Simulation summary

formula  space group  case  observed  theory  remark  result
TaNbTe8  P422  -  -  PET-MAD-S 1.6 (machine-learned potential)  -  bulk modulus B 29 GPa
WMoS2Se2  P3m1, No. 156  Se_{Mo}[0], under -1.5% of biaxial strain in the (0001) plane, 24-atom cell  WMoS2Se2 (alloy, P63/mmc): optical gap = 1.74 eV (nanostructure, UV-Vis absorbance)  HSEsol  doubtful  calculated maximum gap around the Fermi energy 0.386 eV
epsilon-TaN  P-62m, No. 189  (10-10) surface, 16.5 Å film  -  PBE  -  near-Fermi-level density of states (DOS, window half-width ≈ 0.2 eV) 0.246 states/eV per atom
Hf2CN  P-1  -  -  r²SCAN  -  a 3.244 Å; cell parameter along the b axis 5.613 Å; cell parameter along the c axis 5.616 Å
Ti3Co2PdGe3  Amm2, No. 38  -  -  PBEsol  -  average distance from Co to its 4 nearest neighbors 2.367 Å
Co  Fm-3m, No. 225  (111) surface, 6.1 Å film  Co (fcc, Fm-3m): work function = 5 eV  PBE  -  workfunction 4.97 eV
α-LiIO3  -  -  formation enthalpy = -120.31 kcal/mol (298 K)  WC  doubtful: it includes the strain energy of another functional's geometry  ΔH_f -0.85 eV/atom
Sn2Si2CGe3  Pm, No. 6  -  -  PBEsol  -  bulk modulus B 79 GPa
AlBNP  P3m1  neutral B-on-P antisite, 36-atom cell, from the pure elements  -  PBE+D3(BJ)  -  E_f 2.28 eV
CSi7  P3m1  (11-20) surface, 3.6 Å film  -  PBEsol  -  IP 5.18 eV
CoMnP2  -  (010) film, about 10 Å thick (on the ordered crystal's own axes), with As for the outermost P  -  PBEsol  -  mean nearest-neighbour (NN) spacing 2.254 Å; height difference Δz between the highest and lowest atoms 9.953 Å; nearest-neighbor distance between a substituted site and the rest of the film 2.355 Å
Y2Ni2BiSb  R3m  (11-20) surface, 6.8 Å film  -  BLYP  -  workfunction 3.07 eV
GeSiO4  P-42_1m, No. 113  (100) surface, 8.6 Å film  -  LDA  -  IP 8.77 eV
B2 MgRh  -  (110) surface, 11.0 Å film  -  PBE  doubtful  near-Fermi-level density of states (DOS, window half-width ≈ 0.2 eV) 0.805 states/eV per atom
CoCl2  -  ultrathin sheet  -  optB86b-vdW  -  IP 6.47 eV
Ti2GeSi3  P2/c, No. 13  Nb_{Ti} (14-fold site), 25% Nb  -  revPBE  -  near-Fermi-level density of states (DOS, window half-width ≈ 0.4 eV) 0.300 states/eV per atom
Sb4S3Se3  Pm, No. 6  -  -  LDA  -  m_e* 0.43 m0
TeSe  C2, No. 5  -  -  PBEsol+D3(BJ)  doubtful: it relaxed to a cell whose proportions differ from the given one's by over 8%  ΔH_f -0.02 eV/atom
Na4MoWO8  F-43m, No. 216  -  -  PBEsol  -  ΔH_f -2.13 eV/atom
AlAs  Imm2, No. 44  under -1.6% of biaxial strain in the (110) plane  -  PBEsol  -  a 3.950 Å; cell parameter along the b axis 4.064 Å; cell parameter along the c axis 5.586 Å
YH3O3  P6_3, No. 173  Sc_{Y}, 1 in 4  -  PBEsol  -  a 6.220 Å; cell parameter along the c axis 3.398 Å; average distance from the impurity site to the 12 nearest atoms 2.367 Å; per-atom volume change ΔV/V_0 -2.082 %
GaAlAsP  I2_12_12_1, No. 24  -  -  GFN1-xTB (tight binding)  -  volume per atom 22.2 A^3/atom
Cd2HgSeTe2  Imm2, No. 44  (010) surface, 9.2 Å film  -  PBEsol+D3(BJ)  -  IP 5.29 eV
Au4Ag  R-3m, No. 166  (10-11) surface, 7.6 Å film  -  PBE  -  surface energy per unit area 0.84 J m-2